Simulation summary

Within HSE, NaC (space group P-62m) is found to have a calculated band gap of 4.35 eV.
Within r2SCAN+SOC, HfSi2 (space group P6222) (on the lattice of VSi2) is found to have a calculated band gap of 0.00 eV. Measurements on unstrained HfSi2 (Cmcm) find a band gap of 0 eV (metallic, no gap).
PdRb2H6 (space group Fm-3m, no. 225) was studied in M11-L, where its calculated band gap equals 3.13 eV.
Al4BP4Sb (space group R3m, no. 160) (under 3 GPa) was studied in HSE12, where its calculated band gap equals 0.00 eV.
Al5Ga2As2Sb5 (space group R3m, no. 160) (uniaxial [0001] strain of +2.4%) was studied in HSE, where its calculated band gap equals 0.92 eV.
TlRb2NaF6 (space group R-3, no. 148) (ε_biax = -2.25% in the (0001) plane) was studied in HSE, where its calculated band gap equals 5.73 eV.
Within EV93, Mg2V2O7 (space group C2/m) (-1.5% biaxial strain in the (100) plane) is found to have a calculated band gap of 2.79 eV.
Within DFT-LDA, Zn2Cd2SeTe3 (space group Pmm2, no. 25) is found to have a calculated band gap of 0.45 eV.
CdMg3 (space group Fm-3m, no. 225) was studied in HSE, where its calculated band gap equals 0.00 eV.
NbBiBa2O6 (space group R-3, no. 148) (+2% (0001) biaxial strain, out-of-plane dimension fixed) was studied in HSE, where its calculated band gap equals 3.27 eV. In the lab, NbBiBa2O6 (double perovskite, R-3) shows a band gap of 2.8 eV (film, 300 K, UV-vis-NIR absorption).
Al2GaInN4 (space group I-4, no. 82) was studied in DD-r2SCANH, where its calculated band gap equals 3.80 eV.
Within HSE, CuLiS (space group P6_3/mmc, no. 194) is found to have a calculated band gap of 2.04 eV. As measured, CuLiS (phase not stated) has an optical gap of 2.0 eV (indirect transition assumed, sputtered film, optical transmission and reflection).
α-BeSO4 (under 4.5 GPa) was studied in GW (G0W0 from PBEsol), where its calculated band gap equals 10.56 eV.
Within HSE, HfK2TeO6 (space group Fm-3m, no. 225) ([001] axis strained by +2.4%, remaining dimensions unchanged) is found to have a calculated band gap of 4.06 eV.
Ag2ZnSiS2TeSe (space group P1) was studied in HSE, where its calculated band gap equals 1.56 eV.
Within DFT-LDA, Pt3Si2 (space group R-3m, no. 166) (constrained to the Co3Si2 lattice) is found to have a calculated band gap of 0.00 eV.
Within r²SCAN, Mo2W (space group P-1, no. 2) (+3% (010) biaxial strain, out-of-plane dimension fixed) is found to have a calculated band gap of 0.00 eV.
Within PBEsol+DMFT, TaVAu6 (space group Cmmm) is found to have a calculated band gap of 0.00 eV.
Within DD-PBE0, BaSr3Zn2As2Sb2 (space group Pm) is found to have a calculated band gap of 0.89 eV.
Within WC, TiMoNbIr (space group F-43m) is found to have a calculated band gap of 0.00 eV.
Within DD-PBE0, As4SiS8 (space group F-43m, no. 216) (under 0.5 GPa) is found to have a calculated band gap of 1.46 eV.
GaInSc2N4 (space group R3m, no. 160) was studied in DD-r2SCANH, where its calculated band gap equals 2.11 eV.
Within r²SCAN, Au2Mo3 (space group I4/mmm, no. 139) (constrained to the Ta3Au2 lattice) is found to have a calculated band gap of 0.00 eV.
Within HSE, Pb2Ge7Si (space group Cm, no. 8) is found to have a calculated band gap of 0.00 eV.
Within HSE12s, Sc2MgC (space group R-3m, no. 166) is found to have a calculated band gap of 0.00 eV.
Mn2Cd3SeTe4 (space group I-4m2, no. 119) was studied in PBEsol+DMFT (remark: not the ground state), where its calculated band gap equals 1.28 eV.
Within SCAN, Cu3Au-type Pt3Ni is found to have a calculated band gap of 0.00 eV.
SnZrLi6 (space group Amm2, no. 38) (constrained to the Mg6ZrSn lattice) was studied in GAM, where its calculated band gap equals 0.00 eV.
Ta2ZrMoSi2 (space group Fmm2, no. 42) was studied in PBEsol+DMFT, where its calculated band gap equals 0.00 eV.
Within HISS+SOC, Al3Nb2 (space group P4/m, no. 83) is found to have a calculated band gap of 0.00 eV.
Within HSE, SnSi2 (space group I41/amd) (-0.8% biaxial strain in the (110) plane) is found to have a calculated band gap of 0.55 eV.
Within HSE, In3Ga2AlP6 (space group P-4m2) (on the lattice of In3Ga2AlAs6) is found to have a calculated band gap of 1.33 eV.